DFT results

With r²SCAN+U, we obtain for MnO2 in P-31m a largest site-resolved magnetic moment of 2.58 μ_B, a magnetisation μ_0M of 0.00 T and an energetic preference for ferromagnetism over the lowest-lying alternative ordering of -29.1 meV per magnetic atom. Experiment gives MnO2 (rutile, P42/mnm) an ordered moment of 2.34 μB (for Mn, neutron scattering).
Calculations on orthorhombic MnPtSi in Pnma with DFT-r2SCAN yield a largest site-resolved magnetic moment of 3.68 μ_B, a magnetisation μ_0M of 0.94 T, a magnitude of the spin polarisation P at the Fermi energy of 0.0 % and an energetic preference for ferromagnetism over the lowest-lying alternative ordering of 14 meV per magnetic atom. In experiments on MnPtSi (Pnma), the saturation moment per atom is 1 μB (orthorhombic TiNiSi-type, in a saturating field, 2 K, pulsed-field magnetisation up to 600 kOe).
With DFT-r2SCAN, we obtain for rhombohedral Ba3Fe7O12(BO3) in R3 a largest site-resolved magnetic moment of 3.81 μ_B, a magnetisation μ_0M of 0.16 T and an energetic preference for ferromagnetism over the lowest-lying alternative ordering of -398 meV per magnetic atom.
Calculations on triclinic PbCuF6 in P-1 with DFT-r2SCAN yield a largest site-resolved magnetic moment of 0.80 μ_B, a magnetisation μ_0M of 0.11 T and an energetic preference for ferromagnetism over the lowest-lying alternative ordering of 2 meV per magnetic atom.